Simulation summary

Within LDA, ZrSiC2 (space group P63mc, no. 186) (+1.5% biaxial strain in the (0001) plane) is found to have a calculated band gap of 0.9 eV.
Sc2GaAl3N6 (space group P-1, no. 2) was studied in HSE06, where its calculated band gap equals 2.6 eV.
Experimentally, GaP (sphalerite, F-43m) at ambient pressure has a band gap of 2.24 eV (298 K). Within r²SCAN+D3(BJ), gallium monophosphide (at 4 GPa) is found to have a calculated band gap of 1.8 eV.
GaAlNAs (space group Pmm2, no. 25) (+1.5% uniaxial strain along [100], other dimensions held) was studied in PW91, where its calculated band gap equals 0.0 eV.
In experiments on CuGaSSe (I-42d), the optical gap is 1.92 eV (absorption). Within HSE06+D3(BJ)-ATM, CuGaSSe (space group Cc, no. 9) is found to have a calculated band gap of 1.5 eV.
Measurements on unstrained Se (hexagonal selenium, P3121) find a band gap of 1.8 eV (quoted experimental value). Within optB88-vdW, t-elemental selenium (+0.8% uniaxial strain along [11-20]) is found to have a calculated band gap of 0.5 eV.
In the lab, unstrained Ba2CaWO6 (I4/m) shows a band gap of 3.6 eV (powder, diffuse reflectance). Within PBEsol, barium calcium tungsten oxide (space group Fm-3m, no. 225) (+1.6% biaxial strain in the (001) plane, other dimensions held) is found to have a calculated band gap of 2.7 eV.
Mg5Hg2SeTe6 (space group Imm2, no. 44) was studied in PBE+D4, where its calculated band gap equals 1.2 eV.
Within HSE06@PBE, SrMgSe2 (space group R-3m, no. 166) (+0.75% biaxial strain in the (0001) plane) is found to have a calculated band gap of 3.2 eV.
Ag3In3SnSb (space group Pm) (+2.4% biaxial strain in the (010) plane) was studied in r²SCAN, where its calculated band gap equals 0.0 eV.
alpha-pearl ash was studied in HSE06@PBE, where its calculated band gap equals 5.3 eV.
Measurements on unstrained CuGaSe2 (chalcopyrite, I-42d) find a band gap of 1.7 eV. Within PBEsol, chalcopyrite CGSe (+1.6% biaxial strain in the (001) plane, other dimensions held) is found to have a calculated band gap of 0.0 eV.